DFT results

According to DD-r2SCANH with spin-orbit coupling, K2Te (Fm-3m) has a calculated Eg of 3.90 eV.
According to HSE06, hexagonal GaHf2N (No. 194) has a calculated Eg of 0.00 eV.
At the DD-RSH-CAM with spin-orbit coupling level, monoclinic AlGaO3 (No. 12) shows a calculated Eg of 6.95 eV. Experiment gives AlGaO3 (alloy, R-3c) a band gap of 6.45 eV (film, XPS energy-loss onset).
At the HSE06 level, rhombohedral ordered PbSe0.5S0.5 (No. 166) shows a calculated Eg of 0.82 eV. In the lab, PbSe0.5S0.5 (alloy, Fm-3m) shows a band gap of 0.33 eV (300 K).
According to r2SCAN, triclinic V4La11O26 (No. 2) has a calculated Eg of 0.00 eV.
According to HSE06, ZnMnGa4Se8 (P-4) has a calculated Eg of 2.59 eV.
At the HSE06 level, SrAl12O19 (P63/mmc) shows a calculated Eg of 6.57 eV. As measured, it has a band gap of 7.6 eV (magnetoplumbite, approximate).
At the HSE06 level, triclinic Co(C6H6O2N4S)2(NO3)2 (No. 2) shows a calculated Eg of 4.30 eV.
According to r2SCAN, orthorhombic CuK2P (No. 63) has a calculated Eg of 1.34 eV.
At the HSE06 level, orthorhombic Al2GeSe (No. 33) shows a calculated Eg of 1.96 eV.
According to HSE06, rhombohedral WZrLi2O6 (No. 146) has a calculated Eg of 4.72 eV.
At the DD-r2SCANH with spin-orbit coupling level, zinc-blende MgSe (F-43m) shows a calculated Eg of 4.51 eV. As measured, it has a band gap of 4.05 eV (zinc blende, 300 K).
According to HSE06, orthorhombic Nb2Bi24O41 (No. 16) has a calculated Eg of 2.68 eV.
According to HSE06, La3ScO6 (R-3) has a calculated Eg of 5.63 eV.
At the r2SCAN level, tetragonal Cr2TeO6 (No. 136) shows a calculated Eg of 1.73 eV.
At the r2SCANh level, tetragonal Ca2Ge7O16 (No. 117) shows a calculated Eg of 4.89 eV. As measured, it has an optical gap of 5.5 eV (powder, diffuse reflectance).